Computed values

Within DFT (PBEsol), Ga3AsSb2 (Imm2) (+5.4% shear strain between [010] and [001]) (remark: doubtful: the gap is so narrow that the bands may be crossed or inverted) is found to have a calculated electronic band gap of 0.02 eV. BaSc2ZrO6 (R32) was studied in rigid-ion Morse (force field) (remark: without LO-TO splitting), where its ω_max(Γ) equals 851 cm-1. trigonal CrMoN2 (P-3m1, trigonal) was studied in rSCAN (remark: doubtful: it includes the strain energy of another functional's geometry), where its formation energy equals -0.52 eV per atom. hexagonal Ca3TiCAs2 (P-6m2, hexagonal) (under an applied pressure of 2 GPa) was studied in DFT (PBEsol) (remark: not the ground state), where its net magnetization equals 0.17 μB/atom. Mo (Im-3m) was studied in MACE-MPA-0 (machine-learned potential), where its Hill-averaged shear modulus GH equals 109.5 GPa, its Hill Young's modulus EH equals 293.5 GPa, its elastic tensor component C11 equals 515.8 GPa, its elastic tensor component C12 equals 202.8 GPa, its elastic tensor component C44 equals 85.86 GPa and its polycrystalline Poisson's ratio ν (Hill average) equals 0.341. In the lab, it shows a shear modulus of 117 GPa (297 K), a Young's modulus of 343 GPa (298 K, wire), a C11 of 460 GPa (bcc), a C12 of 172.7 GPa (single crystal), a C44 of 110 GPa (bcc, single crystal, 298 K) and a Poisson's ratio of 0.31 (polycrystal, arc-cast). Within B3LYP, CaF2 (Fm-3m) (at 2.5 GPa) is found to have a calculated Eg (direct) of 10.24 eV. Experimentally, CaF2 (Fm-3m) at ambient pressure has a smallest direct gap of 12.1 eV (far-UV reflectance). cubic K4SnS4 (P-43m, cubic) was studied in PBE0@PBE, where its calculated Eg (direct) equals 3.598 eV. tetragonal Ba2ZrPbO6 (P4/mmm, tetragonal) (+1% biaxial strain in (110), no Poisson relaxation) was studied in DFT (PBE), where its strain energy Es equals 2.725 meV/atom and its mean in-plane stress σ∥ (positive = tensile) equals 2.929 GPa. rhombohedral CoPtNi2 (R-3m, rhombohedral) was studied in DFT (PBE), where its net magnetization equals 0.82 μB/atom. Within DFT-LDA, cubic Cu2O (Pn-3m, cubic) is found to have a harmonic mean of the directional hole effective masses of 0.307 m_0, a Hill-averaged shear modulus GH of 4.58 GPa, a Hill Young's modulus EH of 13.59 GPa, an elastic tensor component C11 of 156.4 GPa and an elastic tensor component C12 of 141.6 GPa. In the lab, Cu2O (Pn-3m) shows a hole mass of 0.575 m_e (cuprite, time-resolved cyclotron resonance), a shear modulus of 10.35 GPa (Cu2O type, Hill average from single-crystal elastic constants, ultrasonic pulse), a Young's modulus of 30.12 GPa, a C11 of 121 GPa (cuprite, simple cubic, quoted earlier experiment) and a C12 of 100.3 GPa (pulse-echo). Within DFT (PBEsol), tetragonal Hf2CoCu (P4/mmm, tetragonal) (in the unit cell of Ti2CoCu) is found to have a near-Fermi-level density of states (DOS, window half-width ≈ 0.2 eV) of 0.718 states/eV per atom, a mean Fermi speed of 4.679 10⁵ m/s and a largest local magnetic moment (spin contribution) of 0.000 μ_B. fluorite-type CoSi2 was studied in optB88-vdW (remark: without LO-TO splitting), where its ω_max(Γ) equals 324 cm-1. Within HSE06@PBE, hexagonal BiTeCl (P6_3mc, hexagonal) (ε_biax = +4.5% in the (0001) plane) is found to have a calculated Eg (direct) of 1.369 eV. In experiments on BiTeCl (P63mc), the band gap is 0.77 eV (an absorption edge that doping may raise slightly, at 5 K, by infrared transmission, on thin flakes). ZrO2 (Pca21) (-0.5% biaxial strain in the (001) plane) was studied in DFT (PBE) (remark: doubtful), where its average electron effective mass equals 2.09 m_0. rhombohedral PbBi2TiO6 (R3, rhombohedral) (ε_biax = -1% in the (0001) plane) was studied in DFT-LDA, where its calculated electronic band gap equals 2.10 eV. tetragonal Zr3BC2 (I4/mmm, tetragonal) (under an applied pressure of 16 GPa) was studied in DFT (PBEsol), where its near-Fermi-level density of states (DOS, window half-width ≈ 0.2 eV) equals 0.263 states/eV per atom.